Computed values

Formula; Space group; System; Method; Remark; Result; experiment
Zr2VMo; Fm-3m; -; DFT (PBEsol); not the ground state; atomic volume 18.1 A^3/atom; -
Fe4Si3Ge; Im-3m; -; sX-LDA; -; theoretical band gap 0.00 eV; -
TiPdGe; F-43m; -; rev-vdW-DF2; -; atomic volume 17.6 A^3/atom; TiPdGe (P-62m): volume 15.52 Å³/atom (293 K, diffraction)
In7N3Sb4; R3; at 6 GPa; r2SCAN-L; -; DOS within ~0.4 eV of EF 0.195 states/eV per atom; -
Ta2Nb; I4/mmm; -; r2SCAN meta-GGA; -; bulk modulus 194 GPa; -
RuIn3; P4_2/mnm; +1.2% shear strain between [001] and [110]; r2SCAN meta-GGA; -; "avg. NN distance rNN 2.669 angstrom; shortest Ru–neighbor distance in the first coordination shell 2.652 angstrom; longest Ru–neighbour distance in the first coordination sphere 3.099 angstrom"; -
C2N2; Pbca; at 2 GPa; HSE06+D3; -; atomic volume 14.5 A^3/atom; -
Mg2SeTe; P3m1; +6.75% shear strain between [0001] and [1-100]; r2SCAN meta-GGA; -; "min. optical phonon freq. at Γ (imag. as negative) 50.37 cm-1; average κL at room temperature 12.04 W/(m·K); lattice thermal conductivity perpendicular to the c axis at room temperature 12.93 W/(m·K); lattice thermal conductivity κL along c at room temperature 10.25 W/(m·K); directionally averaged lattice thermal conductivity at room temperature without isotope scattering 12.74 W/(m·K)"; -